DFT results

ZnMg3O4 (Pm-3m) by DFT (PBEsol) → theoretical band gap 1.96 eV
GaCsOSe (Pmm2), at 1.5 GPa by DFT (LDA) → volume 23.7 Å³ per atom
Ba2Cd2BiAsF2 (P4mm), +1% biaxial strain in the (001) plane by DFT (PBE) → electron effective mass 0.20 electron masses
ZnHgCl4, isolated sheet, +3% uniaxial strain in its plane, at right angles to a shortest lattice vector, other dimensions held by MACE-MPA-0+D3(BJ) (machine-learned potential) → energy relative to the unstrained cell 3.130 meV/atom, uniaxial stress, positive in tension 0.765 N/m
InGaN2 (P3m1) by hybrid DFT (HSE06) → theoretical smallest direct gap 1.256 eV; vs measured: In0.5Ga0.5N (alloy, wurtzite, P63mc): band gap = 1.75 eV (film, 295 K, optical absorption)
Al2InN3 (Cc), -0.75% biaxial strain in the (001) plane by DFT (PBEsol) → longest distance from In to its first shell of neighbours 2.158 Å, strain normal to the (001) plane 0.490 %
strontium metavanadate (Fm-3m) by HSEsol → theoretical band gap 0.81 eV
manganese phosphorus trisulfide, isolated sheet, +1.5% biaxial strain in its plane by DFT (r2SCAN) → largest spin moment on one atom 4.346 μB
Cd3Mo (Pm-3m) by DFT (r2SCAN) → bulk modulus 116 GPa
strontium nitride chloride (R-3m) by DFT (LDA) → volume 21.5 Å³ per atom; vs measured: volume = 22.81 Å³/atom (diffraction)
TiHfSe2Te2, isolated sheet, on the lattice of HfZrSe2Te2 by WC (remark: doubtful) → density of states within about 0.2 eV of the Fermi level 0.242 states/eV per atom
Mo2TiHfSi8 (Pm), +0.8% biaxial strain in the (100) plane by DFT (PBEsol) → density of states within about 0.4 eV of the Fermi level 0.421 states/eV per atom, energy relative to the unstrained cell 1.396 meV/atom, mean in-plane stress, positive in tension 1.910 GPa